Q: What does GGA-PBEsol give for molybdenum at the iron position (next to 3 Fe, 3 Ga and 6 Mn) in monoclinic Ga₂Fe₅Mn₅ (C2/m) (x_Mo = 6.67%) (remark: doubtful)?
A: The density of states within about 0.4 eV of the Fermi energy is 0.969 states/eV per atom, the DOS spin polarization near EF is 6.62 %, the cell spin magnetic moment is 22.57 μB and the largest local magnetic moment (spin contribution) is 1.846 μB.

Q: What does PET-OMat-S (machine-learned potential) give for a neutral Se vacancy (site 1 of 5) in HfTi4Se5Te5 (P3m1) (45-atom cell, from the pure elements) (remark: doubtful: it includes the strain energy of another functional's geometry)?
A: The formation energy E_f is 2.3 eV.

Task: estimate the SOGGA result for the (100) surface of melilite-type CuBa₂Ge₂O₇ (12.7 Å thick).
Answer: ionization energy 4.0 eV

Task: estimate the HSE06+D3 result for monoclinic ordered Hf₀.₂₅Zr₀.₂₅Ti₀.₅S₂ (C2/m).
Answer: calculated direct gap Eg,dir 1.152 eV

Task: estimate the WC result for Ni2GaSi (P4/mmm) (remark: doubtful: it includes the strain energy of another functional's geometry).
Answer: heat of formation -0.4 eV/atom

Task: estimate the GGA-PBEsol result for cadmium at the silver position in tetragonal Al₄Ga₃AgSr₂ (P4̄m2) (on 1 of 4 sublattice sites).
Answer: ΔE_sub 0.2 eV

Q: What does HSE give for C substituting for N in Ti3GaN2 (P63/mmc) (1 in 16)?
A: The density of states within about 0.4 eV of the Fermi energy is 0.377 states/eV per atom.

Q: What does r2SCAN+D3(BJ)-ATM give for scandium at the yttrium position in y-yttrium pyrosilicate (on 1 of 8 sublattice sites)?
A: The ΔE_sub is 0.9 eV.

Q: What does HISS give for a (010) film of MgCdS2 (about 13 Å thick, with Zn for the outermost Mg)?
A: The calculated direct gap Eg,dir is 1.622 eV.

Q: What does r2SCAN+rVV10 give for the (101̄1) surface of rhombohedral Co₃Fe₄ (R3̄m) (10.1 Å thick)?
A: The density of states within about 0.2 eV of the Fermi energy is 0.420 states/eV per atom, the DOS spin polarization near EF is -30.69 % and the largest local magnetic moment (spin contribution) is 3.211 μB.

In experiments on undoped Li2O (Fm-3m), the optical gap is 6.6 eV (optical absorption).
Task: estimate the r2SCAN+rVV10 result for rubidium at the lithium position (3-fold site) in anticotunnite lithium oxide (on 1 of 32 sublattice sites).
Answer: calculated maximum bandgap in the neighbourhood of the Fermi energy 5.527 eV and calculated electronic gap between occupied and empty levels 5.527 eV

Q: What does TM give for the (100) surface of tetragonal SnCs₂Cl₂At₂ (I4/mmm) (5.6 Å thick)?
A: The EA is 2.4 eV.

In experiments on ZnSe (F-43m), the formation enthalpy is -163 kJ/mol (298 K).
Task: estimate the HSE result for orthorhombic zinc selenide (Pmmn).
Answer: heat of formation -0.8 eV/atom

Q: What does HSE give for the (100) surface of tetragonal AlFe₅Mn₂ (I4/mmm) (3.9 Å thick) (remark: doubtful: it includes the strain energy of another functional's geometry)?
A: The surface energy γ is 1.5 J m⁻².

Q: What does GGA-PBEsol give for a neutral aluminum-site vacancy in orthorhombic Al₂CaS₂Se₂ (Cccm) (56-atom supercell)?
A: The cell spin magnetic moment is 1 μB and the largest local magnetic moment (spin contribution) is 0.415 μB.

Q: What does r2SCAN+D3(BJ) give for iodine at the sulfur position (site 1 of 3) in monoclinic MoTaS₃Se (Cm) (on 1 of 18 sublattice sites)?
A: The density of states within about 0.4 eV of the Fermi energy is 0.420 states/eV per atom.

Q: What does DFT-LDA give for trigonal Pd₇Pt₂ (P3̄1m)?
A: The density of states within about 0.4 eV of the Fermi energy is 1.710 states/eV per atom.

Task: estimate the r²SCAN result for trigonal Cd₄Mg₂SeTe₅ (P3m1).
Answer: calculated maximum bandgap in the neighbourhood of the Fermi energy 1.105 eV and calculated electronic gap between occupied and empty levels 1.105 eV

Task: estimate the HSE result for a thin film exposing the (110) face of IrYb (about 12 Å thick, with palladium in place of the outermost iridium).
Answer: work function φ 3.0 eV

Task: estimate the MS1 result for a neutral scandium-on-magnesium antisite defect in cubic Ni₄ScMg (F4̄3m) (24-atom supercell).
Answer: density of states within about 0.4 eV of the Fermi energy 0.749 states/eV per atom

Task: estimate the HSE12+SOC result for monoclinic Zn₄Rh₄Mg₃Li (Cm).
Answer: density of states within about 0.4 eV of the Fermi energy 0.234 states/eV per atom

Q: What does r²SCAN give for a neutral Au vacancy in Cs3KAu2P2 (Pm) (32-atom cell)?
A: The mean outward relaxation of the nearest neighbours around the defect is 0.132 Å and the maximum change in position of a host atom is 0.277 Å.

Q: What does SevenNet-l3i5+D3(BJ) (machine-learned potential) give for the (0001) surface of alpha-Ga2O3 (R-3c) (4.5 Å film)?
A: The surface energy γ is 1.3 J m⁻².

Task: estimate the vdW-DF2 result for the (100) surface of monoclinic Tc₂P₃ (C2/m) (20.4 Å thick).
Answer: work function φ 5.4 eV